DFT results

Calculations on In$_2$PtBi$_2$ (space group C2/c) with PET-OMat-S (machine-learned potential) yield a lowest optical phonon at the zone centre (negative if imaginary) of 36.22 cm⁻¹.
With DFT (PBE), we obtain for an isolated sheet of MoSeTe (+2% in-plane biaxial strain) a lowest optical phonon at the zone centre (negative if imaginary) of 131.8 cm⁻¹.
Calculations on GeSnO$_4$ (space group Cmmm) with SevenNet-l3i5 (machine-learned potential) yield a lowest optical phonon at the zone centre (negative if imaginary) of 122.5 cm⁻¹.
With PET-OMAD-S (machine-learned potential), we obtain for Ga$_2$AlBAs$_4$ (space group P3m1) (-3% uniaxial deformation along [1$\bar{1}$00]) a lowest optical phonon at the zone centre (negative if imaginary) of 45.88 cm⁻¹.
Calculations on ZrRh$_3$B$_2$ (space group P6/mmm) with SevenNet-l3i5 (machine-learned potential) yield a lowest optical phonon at the zone centre (negative if imaginary) of 59.79 cm⁻¹.
Calculations on CuPt-ordered InAlP2 (space group R3m) (-4.5% biaxial strain in the (0001) plane) with DFT (PBE) yield a lowest optical phonon at the zone centre (negative if imaginary) of 72.60 cm⁻¹.
Calculations on Ge$_3$C$_5$ (space group P$\bar{4}$3m) with PET-OMat-S (machine-learned potential) yield a lowest optical phonon at the zone centre (negative if imaginary) of 240.7 cm⁻¹.
Calculations on wurtzite cadmium(II) selenide ((11$\bar{2}$0) in-plane biaxial strain of +1.6%, no out-of-plane cell relaxation) with DFT (PBEsol) yield a lowest optical phonon at the zone centre (negative if imaginary) of 34.52 cm⁻¹.
Calculations on MgZnBr$_4$ (space group P2/m) (constrained to the MgZnCl$_4$ lattice) with PBE+D3(BJ) yield a lowest optical phonon at the zone centre (negative if imaginary) of 82.80 cm⁻¹, a mean electronic relative permittivity of 4.502 and a long-wavelength refractive index (mean over directions) of 2.122.
Calculations on wurtzite boron monoarsenide (space group P6$_3$mc) with GFN1-xTB (tight binding) yield a lowest optical phonon at the zone centre (negative if imaginary) of 127.8 cm⁻¹.
Calculations on HgZnSSe (space group R3m) with DFT (PBE) yield a lowest optical phonon at the zone centre (negative if imaginary) of 35.97 cm⁻¹.
With DFT (PBEsol), we obtain for tantalum tetratelluride (space group P4/mcc) (-1.2% (001) biaxial strain) (remark: doubtful) a lowest optical phonon at the zone centre (negative if imaginary) of -108.2 cm⁻¹.
Calculations on Ta$_4$W$_4$SiCN$_4$ (space group C222) with MACE-MPA-0 (machine-learned potential) yield a lowest optical phonon at the zone centre (negative if imaginary) of -58.63 cm⁻¹.
Calculations on CeIr$_5$ (space group P6/mmm) with MACE-MPA-0 (machine-learned potential) yield a lowest optical phonon at the zone centre (negative if imaginary) of 16.27 cm⁻¹.
With DFT (r2SCAN), we obtain for MgZnSe$_2$ (space group R$\bar{3}$m) a lowest optical phonon at the zone centre (negative if imaginary) of 60.95 cm⁻¹.
With PET-MAD-S 1.6 (machine-learned potential), we obtain for an isolated sheet of arsenous chloride a lowest optical phonon at the zone centre (negative if imaginary) of -155.1 cm⁻¹.
Calculations on Pb5Ge2Si5 (space group Pmm2) with PET-MAD-S 1.6 (machine-learned potential) yield a lowest optical phonon at the zone centre (negative if imaginary) of 13.71 cm⁻¹.
With DFT (r2SCAN), we obtain for LiPSe$_2$ (space group Cm) a lowest optical phonon at the zone centre (negative if imaginary) of 70.68 cm⁻¹.
With PBE+D3(BJ), we obtain for WMoSe4 (space group P-6m2) (+0.8% biaxial strain in the (0001) plane) a lowest optical phonon at the zone centre (negative if imaginary) of 27.80 cm⁻¹.
Calculations on SiGe (space group P6$_3$mc) (-1.5% (0001) biaxial strain) with Tersoff (force field) yield a lowest optical phonon at the zone centre (negative if imaginary) of 75.45 cm⁻¹.
Calculations on B1 potassium fluoride (+1% uniaxial deformation along [001]) with DFT (PBEsol) yield a lowest optical phonon at the zone centre (negative if imaginary) of 166.8 cm⁻¹, a mean electronic relative permittivity of 2.014, a long-wavelength refractive index (mean over directions) of 1.419 and a birefringence (extraordinary less ordinary index) of -0.004. When unstrained KF (Fm-3m) is measured, the electronic permittivity is 1.85. When unstrained KF (NaCl type, Fm-3m) is measured, the refractive index is 1.361 (at 589 nm, 291 K).
Calculations on HgZn$_5$STe$_5$ (space group P3m1) with PET-MAD-S 1.6 (machine-learned potential) yield a lowest optical phonon at the zone centre (negative if imaginary) of 21.84 cm⁻¹.
Calculations on K2PtCl4 (space group P4/mmm) with DFT (PBEsol) yield a lowest optical phonon at the zone centre (negative if imaginary) of 80.00 cm⁻¹.
Calculations on CdZnTe$_2$ (space group R3m) (-0.75% (0001) biaxial strain) with DFT-LDA yield a lowest optical phonon at the zone centre (negative if imaginary) of 33.87 cm⁻¹.
With DFT (PBEsol), we obtain for ScAl$_3$C$_3$ (space group P6$_3$/mmc) a lowest optical phonon at the zone centre (negative if imaginary) of 69.83 cm⁻¹.
Calculations on zinc-blende aluminium nitride (-0.8% (001) biaxial strain) with DFT (PBEsol) yield a lowest optical phonon at the zone centre (negative if imaginary) of 655.8 cm⁻¹ and a mean electronic relative permittivity of 4.625. As measured, unstrained AlN (zinc blende, F-43m) has an electronic permittivity of 4.2.
Calculations on Bi2O2Se (space group I4/mmm) with DFT-LDA yield a lowest optical phonon at the zone centre (negative if imaginary) of 42.58 cm⁻¹.
Calculations on CdHgTe$_2$ (space group P$\bar{4}$m2) (-2% uniaxial deformation along [100]) with DFT (PBEsol) yield a lowest optical phonon at the zone centre (negative if imaginary) of 24.42 cm⁻¹.
With CHGNet 0.3.0 (machine-learned potential), we obtain for NbMoO$_5$ (space group I4mm) a lowest optical phonon at the zone centre (negative if imaginary) of -145.1 cm⁻¹.
Calculations on Ti2CN (space group P4/mmm) (at 6 GPa) with SevenNet-0 (machine-learned potential) yield a lowest optical phonon at the zone centre (negative if imaginary) of 202.8 cm⁻¹.
With DFT (PBEsol), we obtain for GaAlP$_2$ (space group P3m1) a lowest optical phonon at the zone centre (negative if imaginary) of 54.54 cm⁻¹, a mean electronic relative permittivity of 9.421 and a long-wavelength refractive index (mean over directions) of 3.069.
Calculations on Ca2ZnBi2 (space group Ibam) with PBE+D3(BJ) yield a lowest optical phonon at the zone centre (negative if imaginary) of 45.04 cm⁻¹.